Calculated properties

formula  symmetry  system  theory  remark  result  experimental value
Cs2MnTe2  Ibam  -4.5% uniaxial strain along [010]  r2SCAN meta-GGA  -  unit-cell parameter a 8.171 angstrom; b-axis lattice constant 14.73 angstrom; c lattice constant 7.277 angstrom; density ρ 4.367 g/cm^3; mean nearest-neighbor separation 3.173 angstrom; shortest Mn–X distance (X in the first shell) 2.777 angstrom  Cs2MnTe2 (Ibam): a = 7.963, b = 15.198, c = 7.139 Å (diffraction, on the paper's own axes)
wurtzite GaAs  P63mc  +1.5% biaxial strain in the (0001) plane  DFT (PBEsol)  without LO-TO splitting  highest-frequency Γ mode without LO–TO splitting 262 cm⁻¹  GaAs (P63mc): highest zone-centre phonon = 267 cm⁻¹ (nanostructure, Raman scattering at room temperature)